Calculated properties

We ran HSE12s on CdLi$_2$SiTe$_4$ (space group I$\bar{4}$2m, No. 121) and found that its calculated smallest direct gap is 2.117 eV.

When ZnSnAsP (space group I212121) is calculated with LDA, the calculated smallest direct gap is 0.202 eV.

When anti-ReO3 copper nitride (+5.4% [001]/[110] shear strain) is calculated with HSE06, the calculated smallest direct gap is 1.398 eV, the energy relative to the unstrained cell is 2.876 meV/atom and the shear stress is 1.232 GPa. Measurements on Cu3N (Pm-3m) find a smallest direct gap of 1.9 eV (direct Tauc gap, N-rich film sputtered in N2+Ar at 5.0 Pa, surface oxidised, transmission).

When BGa$_4$P$_5$ (space group R3m, No. 160) (at a pressure of 3 GPa) is calculated with RS-DDH, the calculated smallest direct gap is 1.369 eV.

We ran WC on ordered Mg$_{0.4}$Zn$_{0.6}$S$_{0.4}$Te$_{0.6}$ (space group R3m, No. 160) (-3% [1$\bar{1}$00] uniaxial strain, lateral dimensions fixed) and found that its calculated smallest direct gap is 0.697 eV.

When ordered GaSe$_{0.75}$S$_{0.25}$ (space group P3m1, No. 156) is calculated with r2SCAN+rVV10, the calculated smallest direct gap is 1.504 eV.

We ran CAM-B3LYP on PtS$_3$Se$_3$Sn$_2$ (space group P3m1, No. 156) and found that its calculated smallest direct gap is 4.484 eV.

We ran HSE06 on Ca2LaInS4 (space group P2/m) (-2.4% biaxial strain in the (001) plane) and found that its calculated smallest direct gap is 1.004 eV.

When BiI$_6$KMg (space group P312, No. 149) ((0001) biaxial strain, ε = +1.5%) is calculated with r2SCANh, the calculated smallest direct gap is 3.720 eV.

When Sc2In2Al3N7 (space group Cm) (-2.4% uniaxial strain along [010], other dimensions held) is calculated with r2SCAN, the calculated smallest direct gap is 2.659 eV.

We ran HSE06 on Y2SeO6 (space group I-42m) (-1% biaxial strain in the (110) plane) and found that its calculated smallest direct gap is 5.661 eV.

When anti-K2NiF4-type Br$_2$K$_4$O is calculated with AM05, the calculated smallest direct gap is 1.114 eV.

We ran LDA on CTe2 (space group Ibam) (remark: doubtful: the k-points may have missed a band edge, or a crossing of bands) and found that its calculated smallest direct gap is 0.458 eV.

We ran SCAN on F$_8$NbTl (space group Amm2, No. 38) and found that its calculated smallest direct gap is 2.755 eV.

We ran PBEsol0 on ordered Cs$_{1.5}$Na$_{0.5}$S (space group P$\bar{4}$m2, No. 115) and found that its calculated smallest direct gap is 3.316 eV.

When BeCd$_3$Se$_2$Te$_2$ (space group Pmm2, No. 25) (cell parameters taken from BeZn$_3$Se$_2$Te$_2$) is calculated with r2SCAN, the calculated smallest direct gap is 1.660 eV.

We ran GLLB-SC on zinc selenide (ZnSe) (space group P4$_2$/mnm, No. 136) and found that its calculated smallest direct gap is 2.394 eV. As measured, ZnSe (F-43m) has a band gap of 2.8 eV (0 K).

We ran LDA on ClF$_6$Rb (space group R$\bar{3}$m, No. 166) (cell parameters taken from KClF$_6$) and found that its calculated smallest direct gap is 2.942 eV.

We ran HSE06 on As$_2$O$_6$U (space group P$\bar{3}$m1, No. 164) and found that its calculated smallest direct gap is 2.786 eV and its hole mass (harmonic mean over directions) is 1.720 m_e.

When AlOBr (space group Pmmn) is calculated with HSE06+D3(BJ), the calculated smallest direct gap is 5.867 eV.

We ran r2SCAN+rVV10 on ordered CoCl$_{0.5}$I$_{2.5}$ (space group Amm2, No. 38) (cell parameters taken from V$_2$ClI$_5$) and found that its calculated smallest direct gap is 0.903 eV.

When LaO$_2$TeY (space group I4mm, No. 107) is calculated with r2SCANh, the calculated smallest direct gap is 3.283 eV.

We ran HSE06 on ordered AlP$_{0.125}$As$_{0.5}$Sb$_{0.375}$ (space group R3m, No. 160) (cell parameters taken from Ga$_8$PAs$_4$Sb$_3$) and found that its calculated smallest direct gap is 1.238 eV.

When BiPS$_6$Sn (space group R3, No. 146) ((0001) biaxial strain, ε = +1.5%) is calculated with rev-vdW-DF2, the calculated smallest direct gap is 0.696 eV.

We ran HSE06+D3 on FeO$_4$ (space group I$\bar{4}$2m, No. 121) (cell parameters taken from RuO$_4$) and found that its calculated smallest direct gap is 2.308 eV, its shear modulus (Hill average) is 2.27 GPa, its Young's modulus (Hill average) is 5.72 GPa, its elastic constant C11 is 9.37 GPa, its elastic constant C12 is -0.51 GPa and its elastic constant C13 is 2.48 GPa.

When calcium hexafluorotitanate (CaTiF$_6$) (space group Fm$\bar{3}$m, No. 225) ((001) biaxial strain, ε = -1%) is calculated with HSE06, the calculated smallest direct gap is 7.104 eV, the energy relative to the unstrained cell is 2.416 meV/atom and the mean in-plane stress, positive in tension is -1.877 GPa.

When AgBi3O6 (space group P2/m) is calculated with B3LYP, the calculated smallest direct gap is 2.011 eV.

When Ba$_2$O$_6$ScTa (space group P4/mmm, No. 123) is calculated with mBJ, the calculated smallest direct gap is 2.478 eV. Measurements on Ba2O6ScTa (Fm-3m) find a band gap of 4.66 eV (powder, diffuse reflectance).

We ran PBE0@PBE on PtS$_4$Zr (space group P2/m, No. 10) ((100) biaxial strain, ε = +1%) and found that its calculated smallest direct gap is 2.492 eV.

When Li$_3$SSe$_3$Ta (space group R3m, No. 160) is calculated with HSE06, the calculated smallest direct gap is 3.998 eV.

When Al$_2$GaP$_3$ (space group P3m1, No. 156) (+0.8% uniaxial strain parallel to [0001]) is calculated with LDA, the calculated smallest direct gap is 1.983 eV.

We ran HSEsol on cobalt phosphoselenide (CoPSe) (space group P2$_1$/c, No. 14) (+2.4% biaxial strain in (100), no Poisson relaxation) and found that its calculated smallest direct gap is 1.392 eV.